Simulation summary

With PET-MAD-S 1.6 (machine-learned potential), we obtain for AlB2 (P6/mmm) a mean atomic volume of 8.4 A^3/atom.
Calculations on the manganese iridium oxide MnIrO4 (P2/m, No. 10) (ε_biax = -2% in the (100) plane) with r2SCAN+rVV10 (remark: doubtful) yield a mean atomic volume of 10.9 A^3/atom.
With DFT (PBEsol), we obtain for the zinc tin selenide ZnSnSe (P3m1, No. 156) a mean atomic volume of 21.8 A^3/atom.
Calculations on the yttrium tungsten copper oxide YW4Cu3O12 (Im-3, No. 204) with DFT (PBEsol) yield a mean atomic volume of 10.7 A^3/atom.
With DFT (PBEsol), we obtain for the yttrium scandium indium nitride Y2ScInN4 (Pmmm, No. 47) a mean atomic volume of 13.2 A^3/atom.
Calculations on CaIrO3-type MgGeO3 (at a pressure of 2 GPa) with rigid-ion Morse (force field) yield a mean atomic volume of 9.3 A^3/atom. Measurements on MgGeO3 (C2/c) at ambient pressure find a volume of 10.88 Å³/atom (293 K, diffraction).
Calculations on Mo3Au intermetallic (Pm-3n, No. 223) with LAK yield a mean atomic volume of 16.5 A^3/atom.
Calculations on SrZnIn3 intermetallic (I4mm, No. 107) with r2SCAN+D3(BJ)+SOC yield a mean atomic volume of 25.3 A^3/atom.
Calculations on the yttrium tungsten oxide YWO4 (Cmmm, No. 65) (ε_biax = +3% in the (010) plane) with DFT (r2SCAN) yield a mean atomic volume of 13.6 A^3/atom.
With DFT (r2SCAN), we obtain for Zn2SiO4-V (ε_biax = +3% in the (001) plane) a mean atomic volume of 10.2 A^3/atom. In the lab, unstrained Zn2SiO4 (Imma) shows a volume of 9.90 Å³/atom (diffraction).
Calculations on the magnesium cadmium manganese telluride MgCdMn2Te4 (R3m, No. 160) with DFT (PBEsol) (remark: not the ground state) yield a mean atomic volume of 32.1 A^3/atom.
Calculations on KCrSe2 (R-3m) with DFT (PBEsol) yield a mean atomic volume of 22.7 A^3/atom.
With hybrid DFT (HSE06), we obtain for SiO2 (P21, No. 4) a mean atomic volume of 15.6 A^3/atom. Experimentally, SiO2 (P3121) has a volume of 12.62 Å³/atom (diffraction).
With SCAN0, we obtain for LaScRh2Te2 (P-4m2) a mean atomic volume of 22.6 A^3/atom.
With DFT (PBEsol), we obtain for ZnNi5 intermetallic (Cmmm, No. 65) a mean atomic volume of 10.7 A^3/atom.
Calculations on SbSeI (Pnma, No. 62) (ε_biax = +0.75% in the (001) plane) with PET-MAD-S 1.6+D3(BJ) (machine-learned potential) yield a mean atomic volume of 32.2 A^3/atom. When unstrained SbSeI (Pnma) is measured, the volume is 31.15 Å³/atom (diffraction).
With DFT (PBEsol), we obtain for chalcopyrite CdGeAs2 (I-42d, No. 122) a mean atomic volume of 25.0 A^3/atom.
With PET-OMat-S+D3(BJ) (machine-learned potential), we obtain for AsNS2F6 (C2/m, No. 12) a mean atomic volume of 15.9 A^3/atom.
Calculations on Mo3Ru2 intermetallic (R-3m, No. 166) with DFT (r2SCAN) yield a mean atomic volume of 15.0 A^3/atom.
With DFT (r2SCAN), we obtain for PtAg3 intermetallic (P63/mmc, No. 194) (relaxed from Cmcm) a mean atomic volume of 18.3 A^3/atom.
With DFT (PBEsol), we obtain for the vanadium rhenium antimonide V3Re3Sb2 (R32, No. 155) a mean atomic volume of 15.0 A^3/atom.
Calculations on 2H-TaSe2 (P63/mmc, No. 194) (ε_[1-100] = -2.4%, uniaxial) with HSE06+D3(BJ) yield a mean atomic volume of 20.4 A^3/atom. When unstrained TaSe2 (P63/mmc) is measured, the volume is 21.58 Å³/atom (diffraction).
Calculations on NaZnCdInS4 (P1, No. 1) with DFT (PBEsol) (remark: doubtful: it relaxed to a cell whose proportions differ from the given one's by over 8%) yield a mean atomic volume of 23.7 A^3/atom.
With DFT (r2SCAN), we obtain for Ta5MoSi4 (P4/m) a mean atomic volume of 15.4 A^3/atom.
With PET-OMAD-S (machine-learned potential), we obtain for the lead zirconium oxide PbZrO3 (P21/m, No. 11) (ε_[010] = -1.2%, uniaxial) a mean atomic volume of 13.6 A^3/atom. Measurements on unstrained PbZrO3 (Pbam) find a volume of 14.25 Å³/atom (300 K, diffraction).
Calculations on the mercury iodide HgI (I4/mmm, No. 139) with vdW-DF-cx (remark: doubtful: it relaxed to a cell whose proportions differ from the given one's by over 8%) yield a mean atomic volume of 33.4 A^3/atom. In the lab, HgI (I4/mmm) shows a volume of 34.92 Å³/atom (150 K, diffraction).
With hybrid DFT (HSE06), we obtain for the rubidium barium iridium oxide Rb2BaIrO4 (P-4m2, No. 115) a mean atomic volume of 19.1 A^3/atom.
With SevenNet-0 (machine-learned potential), we obtain for the uranium arsenide UAs2 (Pnma, No. 62) (ε_biax = +2.4% in the (100) plane) a mean atomic volume of 21.6 A^3/atom. In the lab, unstrained UAs2 (P4/nmm) shows a volume of 21.15 Å³/atom (diffraction).
Calculations on the chromium arsenide CrAs2 (C2/m, No. 12) with DFT (PBEsol) yield a mean atomic volume of 14.8 A^3/atom.
Calculations on AuBSe2 (I-42d, No. 122) with hybrid DFT (HSE06) yield a mean atomic volume of 18.8 A^3/atom.
With DFT (r2SCAN), we obtain for W4Ru2CoCu intermetallic (Amm2, No. 38) (ε_[001] = -2%, uniaxial) a mean atomic volume of 14.0 A^3/atom.
With optPBE-vdW, we obtain for the barium gold phosphide Ba3Au2P4 (C2/m, No. 12) a mean atomic volume of 25.7 A^3/atom.